Q: What does HSE06 give for In2Ga4As3Sb3 (P3m1)?
A: The calculated VBM–CBM gap is 0.16 eV.

Task: estimate the HSE06 result for AuAgSn (P4/nmm).
Answer: calculated VBM–CBM gap 0.00 eV

Q: What does r2SCAN give for CsAu2RhCl6 (R-3) (6 GPa)?
A: The calculated VBM–CBM gap is 1.58 eV.

Task: estimate the DD-PBE0 result for Cs3Au3P2 (R-3m).
Answer: calculated VBM–CBM gap 2.02 eV

Task: estimate the PBEsol+DMFT result for Ca2CuO3 (Immm) (-2% [100] uniaxial strain).
Answer: calculated VBM–CBM gap 0.85 eV
Experiment gives unstrained Ca2CuO3 (Immm) a band gap of 1.7 eV (electron spectroscopy).

Q: What does r2SCAN give for Ba2CuO3 (Immm) (-0.5% [001] uniaxial strain)?
A: The calculated VBM–CBM gap is 0.00 eV.

Q: What does PBEsol give for VW (P21/m)?
A: The calculated VBM–CBM gap is 0.00 eV.

Task: estimate the HSE06 result for Ca2BiSbO6 (R3).
Answer: calculated VBM–CBM gap 3.64 eV

Task: estimate the HSE06 result for ordered In0.2Ga0.8P0.4As0.6 (R3m).
Answer: calculated VBM–CBM gap 1.41 eV

Q: What does TASK give for GeSe (Pmn21)?
A: The calculated VBM–CBM gap is 1.16 eV.
Measurements on GeSe (Pnma) find a band gap of 1.08 eV (indirect).

Task: estimate the HSE06 result for KTaAs2 (I-42d).
Answer: calculated VBM–CBM gap 0.99 eV

Q: What does LDA give for InTi2Mo (P4/mmm)?
A: The calculated VBM–CBM gap is 0.00 eV.

Q: What does r2SCANh give for CsTlSiCl5Br (Imm2)?
A: The calculated VBM–CBM gap is 3.99 eV.

Q: What does HSE06 give for Li3PSe4 (Pmn21) (1.5 GPa)?
A: The calculated VBM–CBM gap is 2.93 eV.

Task: estimate the r2SCAN+rVV10+SOC result for RhCu2Al2 (Cm) (constrained to the AgCu2Al2 lattice).
Answer: calculated VBM–CBM gap 0.00 eV

Q: What does PBEsol give for CaAuRuSi2 (I-4m2)?
A: The calculated VBM–CBM gap is 0.00 eV.

Task: estimate the PBEsol result for BeGeN2 (I-42d) (+0.8% biaxial strain in the (001) plane).
Answer: calculated VBM–CBM gap 3.11 eV
Experiment gives unstrained BeGeN2 (Pmc21) a band gap of 4.9 eV (powder, diffuse reflectance).

Q: What does r2SCAN give for ordered BeS0.2Se0.8 (R3m)?
A: The calculated VBM–CBM gap is 3.06 eV.

Task: estimate the M11 result for ordered Ga0.25Al0.75As0.5P0.25Sb0.25 (Pm).
Answer: calculated VBM–CBM gap 4.99 eV

Task: estimate the N12-SX result for Zr2PtNiGe2 (P-4m2).
Answer: calculated VBM–CBM gap 0.61 eV

Task: estimate the HSE06 result for CaP (P-62m).
Answer: calculated VBM–CBM gap 1.02 eV

Q: What does r2SCAN give for ordered Rb0.5Na0.5ZnP (P-3m1)?
A: The calculated VBM–CBM gap is 1.33 eV.

Q: What does HSE06 give for Nb2W3 (R-3m)?
A: The calculated VBM–CBM gap is 0.00 eV.

Q: What does DD-PBE0 give for Bi2In2S5O (P1) ((010) biaxial strain, ε∥ = -2.25%, ε⊥ = 0)?
A: The calculated VBM–CBM gap is 1.88 eV.

Task: estimate the HSEsol result for RbInO2 (R3m) (on the lattice of KInO2).
Answer: calculated VBM–CBM gap 4.14 eV

Q: What does M06-SX give for HgBr (I4/mmm) (constrained to the HgCl lattice)?
A: The calculated VBM–CBM gap is 3.02 eV.

Task: estimate the r2SCAN+D3(BJ)-ATM result for ordered Ga0.75Al0.25N (R3m).
Answer: calculated VBM–CBM gap 2.66 eV
In the lab, Ga0.75Al0.25N (alloy, amorphous) shows an optical gap of 4.1 eV (film, from transmission cutoff near 300 nm, UV-visible transmission).

Task: estimate the HISS result for ordered BeHgSe0.5S1.5 (Pm).
Answer: calculated VBM–CBM gap 2.37 eV

Q: What does HSE06 give for YHfZn2 (P4/mmm)?
A: The calculated VBM–CBM gap is 0.00 eV.

Q: What does WC give for ordered Cd0.5Hg0.5O (P63/mmc)?
A: The calculated VBM–CBM gap is 0.40 eV.

Task: estimate the PBEsol0 result for 3R β-CuCNS (R3m) (+2% strain along the [11-20] axis, no transverse cell relaxation).
Answer: calculated VBM–CBM gap 4.14 eV
In experiments on CuCNS (β, R3m), the optical gap is 3.6 eV (p-type, absorption edge at 345 nm, diffuse reflectance).

Task: estimate the HSE06 result for ordered Ge0.25Si0.75 (Cm).
Answer: calculated VBM–CBM gap 1.08 eV